Calculated properties

compound & space group & system & functional & remark & result & expt. \\
\hline
tetragonal In3PAs2 & No. 119 & - & PET-OMAD-S (machine-learned potential) & - & volume 27.3 Å³/atom & - \\
cubic copper monoselenide & No. 225 & - & PET-OMAD-S (machine-learned potential) & doubtful: it includes the strain energy of another functional's geometry & formation energy -0.08 eV/atom & CuSe (P63/mmc): formation enthalpy = -39.5 kJ/mol, or -0.205 eV/atom (298 K) \\
trigonal AuAsTe2 & No. 156 & - & SevenNet-0 (machine-learned potential) & doubtful: it relaxed to a cell whose proportions differ from the given one's by over 8% & formation energy -0.03 eV/atom & - \\
tetragonal TiWRuAl2 & No. 107 & +1% uniaxial strain along [100] & r2SCAN & - & lattice constant c 15.17 Å; density 8.685 g/cm³; mean distance to the nearest neighbour 2.635 Å; shortest distance from W to its first shell of neighbours 2.671 Å; longest distance from W to its first shell of neighbours 3.194 Å; mean transverse strain -0.407 % & - \\
zirconium(IV) sulfide & - & free-standing 2D crystal, +3% biaxial strain in its plane & PET-OMat-S+D3(BJ) (machine-learned potential) & - & energy relative to the unstrained cell 21.31 meV/atom; mean in-plane stress, positive in tension 3.043 N/m & - \\
rhombohedral AuCuSn2 & No. 148 & - & PW91 & - & lowest optical phonon at the zone centre (negative if imaginary) 45.21 cm⁻¹ & - \\
GeSSe & - & free-standing 2D crystal, +4% biaxial strain in its plane & HSE06 & - & theoretical smallest direct gap 1.413 eV & - \\
orthorhombic scandium niobate & No. 65 & +1.2% shear strain between [100] and [001] & r2SCAN & - & electron effective mass 0.87 m_e & - \\
cubic Laves phase SrPd2 & No. 227 & - & PET-OMat-S (machine-learned potential) & - & volume 20.8 Å³/atom & volume = 19.97 Å³/atom (diffraction) \\
orthorhombic NbTiV2O8 & No. 44 & - & PW91 & - & magnetic moment 0.25 μB/atom & - \\
MoO3 & - & sheet & PBEsol & - & electron affinity 6.82 eV & - \\
cubic Y2MnSe4 & No. 227 & - & revPBE & - & magnetic moment 0.71 μB/atom & - \\
monoclinic ordered Cd0.5Zn0.5S & No. 8 & - & PBE0@PBE & - & theoretical smallest direct gap 3.305 eV & - \\
Ti2Ru4PtAl3 & R3m & -1.5% uniaxial strain along [0001] & PBE & - & volume 14.0 Å³/atom & - \\
HfSSe & - & free-standing 2D crystal & HSE06@PBE & - & electron affinity 4.59 eV & - \\
hexagonal YAuO2 & No. 194 & - & PBE & without LO-TO splitting & highest zone-center phonon 655 cm-1 & - \\